DFT-r2SCAN gives monoclinic ThSnS₃ in P2₁/m, no. 11 a V/N of 25 Å³ per atom.
In the lab, TaNi3 (Pmmn) shows a volume of 12.34 Å³/atom (diffraction). PET-OMat-S (machine-learned potential) predicts that orthorhombic TaNi₃ in Pmmn, no. 59 has a V/N of 12 Å³ per atom.
BEEF-vdW gives monoclinic HfZrTiN in Cm, no. 8 (superlattice period 2 + 2) a DOS within ~0.4 eV of E_F of 0.754 states/eV per atom.
DFT-PBEsol predicts that cubic UCo₄Sn in F4̄3m, no. 216 has a V/N of 13 Å³ per atom.
DFT-HSE06 gives A15 Mo₃Sn in Pm3̄n, no. 223 a DOS within ~0.4 eV of E_F of 0.459 states/eV per atom.
TASK gives an atomically thin sheet of SnZnS₂ a calculated band gap of 1.3 eV.
MACE-MPA-0 (machine-learned potential) predicts that Sc6In2CN in P4/mmm (1 + 1 superlattice) has a formation energy per atom of -0.9 eV/atom.
WC predicts that orthorhombic MnFeCo₆Ga₄ in Cmmm, no. 65 (superlattice period 1 + 1) has a DOS within ~0.4 eV of E_F of 0.623 states/eV per atom, a degree of spin polarisation around E_F of 18.40 % and a maximum spin magnetic moment on a single atom of 3.011 μ_B.
DFT-PBEsol predicts that tetragonal Co₂PtPdCuSi in P4̄m2, no. 115 (superlattice period 4 + 4) has a formation energy per atom of 0.0 eV/atom.
HSE06+D3 gives an atomically thin sheet of Ca₂In₂S₅ (two monolayers in the same orientation, sulfur above sulfur) an ionization potential of 6.2 eV.
DFT (LDA) predicts that tetragonal Zr₂CN in P4/mmm, no. 123 (superlattice period 1 + 1) has a DOS within ~0.4 eV of E_F of 0.262 states/eV per atom.
DFT-HSE06 predicts that BaAuGa in Pnma has a calculated band gap of 0.0 eV.
DFT-HSE06 gives cubic CsKNb₂N₄ in F4̄3m, no. 216 a density of 3.993 g/cm^3, a mean nearest-neighbour (NN) spacing of 2.349 Å, an a-axis lattice constant of 8.830 Å and an average distance from Nb to its 4 nearest neighbors of 1.912 Å.
MS-B86bl predicts that trigonal TiNbC in P3m1, no. 156 (superlattice period 1 + 1) (remark: doubtful: it includes the strain energy of another functional's geometry) has a formation energy per atom of -0.6 eV/atom.
rMS-RPBEl gives trigonal Pt₂Ag in P3̄m1, no. 164 a V/N of 15 Å³ per atom.
optB86b-vdW gives Pt2Mo-type MoNi₂ in Immm, no. 71 a V/N of 12 Å³ per atom.